formula & space group & system & functional & result & experiment \\
\hline
trigonal ordered AlTe$_{0.5}$Se$_{0.25}$S$_{0.25}$ & P3m1 & -1.5% biaxial strain in the (0001) plane & PBE+D3 & volume 27 Å³ per atom & - \\
Pt3Fe & P4/mmm & +3.6% biaxial strain in the (001) plane & MACE-MPA-0 (machine-learned potential) & volume 15 Å³ per atom & unstrained Pt3Fe (Pm-3m): volume = 14.42 Å³/atom (diffraction) \\
TaVSi4 & P2 & +2% biaxial strain in the (100) plane & PET-OMAD-S (machine-learned potential) & energy relative to the unstrained cell 13.48 meV/atom; mean in-plane stress, positive in tension 7.750 GPa & - \\
TmTbNi8Cd2 & R3m & - & DFT (PBE) & formation energy -0.4 eV per atom & - \\